When HfBaSi3O9 [P-6c2] is calculated with HSE06@PBE, the calculated smallest direct gap is 6.726 eV.
We ran GW (G0W0@PBE) on Sn3S4Se2 [Cm] (-2.25% isotropic strain within the (001) plane) and found that its calculated smallest direct gap is 1.628 eV.
We ran HSE06@PBE on GaAl2BAs4 [Cm] and found that its calculated smallest direct gap is 0.926 eV.
When ordered Mg0.2Zn0.8O [C2/m] (ε_[001] = +2.25%, uniaxial) is calculated with HSE06@PBE, the calculated smallest direct gap is 3.527 eV. Experimentally, Mg0.2Zn0.8O (alloy, Fm-3m) has a smallest direct gap of 4.73 eV (film, abstract says band gap).